Computed values

rhombohedral TiPt$_{2}$Al$_{4}$ (R-3m)
functional: DFT (r2SCAN)
mean atomic volume: 15.7 Å^3/atom

orthorhombic SnSi$_{6}$C$_{3}$Ge$_{4}$ (Imm2)
functional: DFT (PBEsol)
mean atomic volume: 16.6 Å^3/atom

rhombohedral In$_{2}$Ga$_{5}$N$_{5}$Sb$_{2}$ (R3m)
functional: SevenNet-0 (machine-learned potential)
mean atomic volume: 16.9 Å^3/atom

Mn2B (I4/mcm), -3% uniaxial strain along [100]
functional: BEEF-vdW
mean atomic volume: 8.7 Å^3/atom
measured: unstrained Mn2B (I4/mcm): volume 9.29 Å³/atom (diffraction)